Calculated properties

formula, space group, system, experimental value, functional, remark, result
Y3PdAg2, P4/mmm, -, -, GGA-PBEsol, -, density of electronic states g(E) within roughly 0.2 eV on either side of the Fermi level 0.717 states/eV per atom
tetrachlorosilane (SiCl4), I-43m, P = 0.5 GPa, -, PBEsol+D3(BJ), -, harmonic average of the effective mass of holes over crystal directions 1.669 mₑ
Fe2Ti5Ta, P-4m2, -, -, PET-OMat-S (machine-learned potential), -, formation energy -0.08 eV/atom
Sb4Ta2O11, P-1, -1.5% biaxial strain in the (001) plane, -, GGA-PBEsol, doubtful, harmonic average of the effective mass of holes over crystal directions 3.134 mₑ
WSrPO2, P4/mmm, P = 4 GPa, -, HSE, -, calculated VBM–CBM gap 0.00 eV
scandium(III) chloride (ScCl3), Pmmn, in the YCl3 lattice, -, HSE06+D3, -, mean nearest-neighbour (NN) spacing 2.565 Å; mean distance d_avg of the 6 nearest atoms from the Sc site 2.567 Å
FeSi, Pm-3m, -1% uniaxial strain along [001], -, r²SCAN, -, density of electronic states g(E) within roughly 0.2 eV on either side of the Fermi level 0.268 states/eV per atom; E_strain 1.461 meV/atom; axial stress under uniaxial loading (tensile positive) -4.641 GPa
Bi2Ba4S, I4/mmm, P = 1.5 GPa, -, MACE-MPA-0 (machine-learned potential), -, volume 43.4 Å^3/atom
barium bismuthate (BaBiO3), Pm-3m, -, BaBiO3 (C2/m): volume 16.42 Å³/atom (diffraction), r²SCAN, -, volume 16.7 Å^3/atom
SnZrSr2O6, P4/mmm, -, -, MACE-MPA-0 (machine-learned potential), -, volume 14.3 Å^3/atom
AlRuRh, Fmmm, -, -, GGA-PBEsol, -, ρ 8.925 g/cc; mean nearest-neighbour (NN) spacing 2.413 Å; lattice constant a 5.168 Å; lattice parameter b 7.085 Å; lattice constant c 9.389 Å; mean distance d_avg of the 9 nearest atoms from the Ru site 2.710 Å
Pd5Co, P-6m2, (0001) plane strained biaxially by +1.6%, -, GGA-PBEsol, -, net magnetization 0.63 μB/atom
NbHfPb2O6, Fm-3m, -, -, r²SCAN, -, density of electronic states g(E) within roughly 0.2 eV on either side of the Fermi level 0.432 states/eV per atom
Mn4GaC2As, P-6m2, at 4.5 GPa, -, r²SCAN, doubtful: two programs disagree under PBEsol, extinction coefficient at 589 nm 3.008
C5H4P2O3Te2, P-1, -, -, M11, -, calculated Eg^dir 6.352 eV
cubic zinc peroxide, -, -, -, DD-PBE0, -, calculated Eg^dir 5.106 eV; optical transition energy (median) 12.61 eV
CuMoO4-III, P-1, -, -, HISS, not the ground state, net magnetization 0.17 μB/atom
Re7Nb2, P-3m1, in the V2Re7 lattice, -, rSCAN, -, calculated VBM–CBM gap 0.00 eV
Ge6SSe2Te3, C2/m, P = 0.5 GPa, -, PET-OMat-S (machine-learned potential), -, volume 24.2 Å^3/atom
MgSr2Cl6, C2/m, -, -, r²SCAN, -, volume 25.4 Å^3/atom
HfSnS3Te, P3m1, -, -, LDA, -, formation energy -0.94 eV/atom
Zn3CuBa, Pm-3m, in the BaPtZn3 lattice, -, r²SCAN, -, bulk modulus K 37 GPa
RuIr3Se8, R-3, -, -, PBEsol+DMFT, -, largest screened d-shell local moment in the paramagnetic phase 0.117 μB; largest instantaneous d-shell moment m_inst 1.350 μB; quasiparticle mass renormalization 1.020
HgCd5S5Te, P3m1, -, -, GGA-PBEsol, -, volume 26.2 Å^3/atom
manganese(II) sulfide (MnS), R-3m, in the MnSe lattice, -, LDA, doubtful, effective mass of electrons 1.56 mₑ
Hf2MnCo3, P63/mmc, -, -, PET-OMat-S (machine-learned potential), not the ground state, bulk modulus K 160 GPa
ZrCoNi, Cmcm, -, -, HSE, -, volume 13.8 Å^3/atom
MnTiTa, Imma, in the TaVMn lattice, -, GGA-PBEsol, -, mean nearest-neighbour (NN) spacing 2.546 Å; mean distance d_avg of the 6 nearest atoms from the Ti site 2.437 Å
Al3Rh2W, P4/mmm, -, -, HSE, -, calculated VBM–CBM gap 0.00 eV
ZnN2O6, Pa-3, -0.8% uniaxial strain along [110], -, GGA-PBEsol, -, volume 11.7 Å^3/atom
PtMo2Se2Te4, P-6m2, -2% biaxial strain in the (0001) plane, -, r2SCAN+rVV10, -, lattice constant a 3.486 Å; lattice constant c 21.16 Å; ρ 7.869 g/cc; mean nearest-neighbour (NN) spacing 2.655 Å; min. Te–1NN distance 2.713 Å; longest Te bond length in the first coordination shell 2.714 Å
cesium tellurate (Cs2TeO4), I4/mmm, -, -, GGA-PBEsol, -, ρ 6.025 g/cc; mean nearest-neighbour (NN) spacing 2.217 Å; lattice constant a 4.071 Å; lattice constant c 15.21 Å; mean distance d_avg of the 9 nearest atoms from the Cs site 3.073 Å